Calculated properties

PBE predicts that a Pb substitutional on Sc (PbSc) in orthorhombic Sc$_2$InN$_3$ (Immm, no. 71) (1 in 10) has a computed width of the largest electronic gap close to E$_F$ of 1.059 eV and a computed energy separation between the highest filled and lowest empty states of 0.000 eV.
r2SCAN gives ilmenite nickel titanate (remark: not the ground state) a maximum spin magnetic moment on a single atom of 1.611 μ_B. In experiments on it, the ordered moment is 2.25 μB (for Ni).
PBEsol gives the (110) surface of B2 ScAg (Pm-3m) (12.2 Å film) (remark: doubtful: it includes the strain energy of another functional's geometry) a surface energy γ of 1.30 J m-2.
PBE gives the (001) surface of LiF (Fm-3m) (9.8 Å film) a CBM depth below vacuum of 0.76 eV. In experiments on LiF (Fm-3m), the electron affinity is 1 eV (nanostructure, 15 nm nanocrystalline film on Si(001), not epitaxial, (e).
PBEsol gives a freestanding sheet of HgSbSe$_2$S an avg. NN distance r$_{NN}$ of 2.468 Å, a thickness excluding van der Waals radii of 5.282 Å, a unit-cell edge length a of 6.502 Å, a cell parameter along the b axis of 6.593 Å, an average distance between each S atom and its closest neighbour of 2.382 Å and an average distance between each Se atom and its closest neighbour of 2.511 Å.
PBEsol gives the (0 0 1) face of palladium (5.9 Å film) (remark: doubtful: it includes the strain energy of another functional's geometry) a surface energy γ of 2.00 J m-2. In the lab, Pd (fcc, Fm-3m) shows a mean surface energy of 2.1 J/m².
r²SCAN+D3(BJ) predicts that NbMoSSe3 (P3m1) (remark: doubtful) has an electronic density of states near the Fermi level (within about 0.4 eV) of 0.392 states/eV per atom.
LDA predicts that a Ge substitutional on N (GeN) in willemite-II silicon nitride (I$\bar{4}$3d, no. 220) (1 in 16) has a total spin magnetic moment of the cell of 0.998 μ_B and a maximum spin magnetic moment on a single atom of 0.365 μ_B.
PBEsol predicts that the (1 0 0) face of T′-lanthanum cuprate (7.9 Å film) (remark: doubtful) has an electronic density of states near the Fermi level (within about 0.2 eV) of 0.397 states/eV per atom.
PBEsol predicts that the (0001) surface of ScInO3 (R-3) (19.4 Å film) (remark: doubtful: it includes the strain energy of another functional's geometry) has a surface energy γ of 1.18 J m-2.
PBEsol gives Zn substituting for Si (14-fold site) in TiNbSi4 (F222) (4.17% Zn) a unit-cell edge length a of 4.802 Å, a cell parameter along the b axis of 8.247 Å, a c-axis length of 8.585 Å, an average distance from the dopant site to its 14 nearest neighbors of 2.825 Å and a per-atom volume change ΔV/V$_0$ of 0.460 %.
HSE06@PBE gives monoclinic Mg$_3$CdH$_2$F$_6$ (C2/m, no. 12) a computed E$_g$ of 6.54 eV.
MACE-MPA-0 (machine-learned potential) predicts that the (1 0 0) face of rutile-type ruthenium dioxide (4.5 Å film) has a surface energy γ of 1.32 J m-2.
PBEsol gives a Sn substitutional on Mo (Sn$_{Mo}$) in hexagonal VMoN$_2$ (P$\bar{6}$m2, no. 187) (1 in 8) (remark: doubtful: the average over energy may be far from the value at the Fermi level itself, and can even change the other way) an electronic density of states near the Fermi level (within about 0.4 eV) of 0.485 states/eV per atom.
EAM (force field) predicts that monoclinic Co$_2$AgCu$_2$ (C2/m, no. 12) has a volume per atom of 12.9 Å³ per atom.
LDA gives the (1 1 0) face of cubic copper monotelluride (Fm$\bar{3}$m, no. 225) (7.6 Å film) a WF of 5.03 eV.
PBEsol predicts that the (11$\bar{2}$0) face of hexagonal ZrMoN$_2$ (P$\bar{6}$m2, no. 187) (7.4 Å film) has a surface energy γ of 1.86 J m-2.
HSE06@PBE predicts that a neutral As-on-In antisite defect (AsIn) (next to 3 As and 1 P) in monoclinic In$_2$Al$_3$P$_2$As$_3$ (Cm, no. 8) (30-atom cell) has a computed width of the largest electronic gap close to E$_F$ of 0.823 eV and a computed energy separation between the highest filled and lowest empty states of 0.823 eV.
r2SCAN predicts that rhombohedral InAlO$_3$ (R32, no. 155) (remark: doubtful) has a reciprocal of the direction-averaged inverse hole effective mass of 1.801 m0.
PBEsol gives the neutral Ga vacancy (VGa) in a sheet of gallium(II) sulfide (36-atom cell) a thickness excluding van der Waals radii of 4.855 Å, an average outward displacement of the defect's nearest neighbors of -0.305 Å and a largest displacement of a host atom of 1.296 Å.
rev-vdW-DF2 predicts that rhombohedral Hf$_3$SSe$_5$ (R3, no. 146) has a m$_e$* of 0.44 m0.
PBEsol gives the (1 0 0) face of orthorhombic InGaAlAs$_3$ (Imm2, no. 44) (6.2 Å film) an ionization potential of 5.00 eV.
LDA predicts that monoclinic KYC$_4$ (C2/m, no. 12) has a reciprocal of the direction-averaged inverse hole effective mass of 2.696 m0.
PBE gives the (0 0 1) face of zabuyelite (lithium carbonate) (8.7 Å film) an ionization potential of 6.02 eV.